Simulation summary

When Ca₂CdTeO₆ (R3, rhombohedral) is calculated with PET-OMat-S (machine-learned potential), the average volume per atom is 13.8 Å³/atom.
When RbScO2 (P63/mmc) is calculated with PET-OMat-S (machine-learned potential), the average volume per atom is 15.0 Å³/atom. In the lab, it shows a volume of 14.63 Å³/atom (diffraction).
When bct Si (I4/mmm) (-0.75% uniaxial strain along [001]) is calculated with r2SCAN, the average volume per atom is 21.1 Å³/atom. Measurements on unstrained Si (Fd-3m) find a volume of 20.02 Å³/atom (diffraction).
When SnO2 (P-3m1) is calculated with r²SCAN+D3(BJ), the average volume per atom is 13.3 Å³/atom. Experiment gives SnO2 (P42/mnm) a volume of 11.92 Å³/atom (diffraction).